First-principles data

- HfZrPtSe$_{6}$ [Cm]: vdW-DF-C09 (remark: doubtful: it includes the strain energy of another functional's geometry) formation energy -1.01 eV per atom
- (10$\bar{1}$0)-oriented Ag$_{2}$PbMnCl$_{6}$ surface [R$\bar{3}$], film thickness 7.7 Å: DFT-r2SCAN electron affinity 3.60 eV
- PtCu$_{5}$Zn$_{6}$ [Immm], neutral copper vacancy defect (Vac$_{Cu}$) (site 3 of 3), relative to the pure elements, supercell of 36 atoms: PET-OMAD-S (machine-learned potential) formation energy 0.72 eV
- Cs$_{2}$IrOCl$_{5}$ [Cmcm], fluorine dopant on an oxygen site (F$_{O}$), substituted fraction x = 1/4: HISS computed gap between filled and empty levels 2.626 eV, net spin moment of the cell 7 μB, largest spin moment on one atom 0.891 μB
- (100)-oriented YB surface [Cmcm], film thickness 5.3 Å: DFT-r2SCAN surface energy 1.74 J/m²
- VAu [P4/nmm], neutral gold vacancy defect (Va$_{Au}$), cell size N$_{atoms}$ = 32: DFT-r2SCAN mean outward shift of the defect site's first shell of neighbours -0.088 Å, largest shift of a host atom 0.179 Å
- PdNi$_{5}$Te$_{4}$Se$_{4}$ [Imm2]: DFT-r2SCAN mean distance from Te to its 4 nearest neighbours 2.549 Å
- WPd$_{4}$Au [Pmmm], lithium dopant on a palladium site (Li$_{Pd}$) (next to 4 Au, 7 Pd and 1 W), substituted fraction x = 1/24: DFT-HSE06 substitution energy -0.48 eV
- Hf$_{2}$Ni$_{2}$AlSb [I$\bar{4}$2d]: PET-OMat-S (machine-learned potential) elastic constant C44 70.86 GPa, Poisson's ratio (Hill average) 0.241, longitudinal speed of sound in a polycrystal 4.935 km/s, transverse speed of sound in a polycrystal 2.884 km/s, elastic Debye temperature 362.8 K
- Nb$_{6}$WAl [Pm$\bar{3}$], neutral niobium-on-tungsten antisite (Nb$_{W}$), relative to the pure elements, supercell of 32 atoms: r2SCAN+D3(BJ) formation energy 0.16 eV
- Hf2Zr2WC5 [R3m], Na substituting for Hf (site 2 of 2), 1 in 6: DFT-PBEsol density of states within about 0.4 eV of the Fermi level 0.350 states/eV per atom
- Sr$_{3}$Ga$_{3}$Ge$_{2}$TaO$_{14}$ [P321], neutral strontium vacancy defect (Vac$_{Sr}$), relative to the pure elements, supercell of 46 atoms: GAM (remark: doubtful: it includes the strain energy of another functional's geometry) formation energy 9.54 eV
- SrNiCuSi [P-6m2]: DFT-HSE06 density of states within about 0.4 eV of the Fermi level 0.390 states/eV per atom
- (101)-oriented BaIr$_{2}$B$_{2}$ surface [I4/mmm], film thickness 11.1 Å: HSEsol work function 4.42 eV
- Sr$_{2}$SnO$_{4}$ (distrontium stannate) [P4$_{2}$/ncm], silicon dopant on a tin site (Si$_{Sn}$), substituted fraction x = 1/4: vdW-DF3-opt1 computed widest gap near the Fermi level 2.895 eV, computed gap between filled and empty levels 2.895 eV; vs lab value: undoped Sr2SnO4 (Cmce): optical gap 4.6 eV (roughly, at an unstated temperature, by optical absorption)
- (11$\bar{2}$0)-oriented In$_{2}$Ga$_{2}$PSb$_{3}$ surface [P3m1], film thickness 8.7 Å: r2SCAN+D3(BJ)-ATM electron affinity 3.81 eV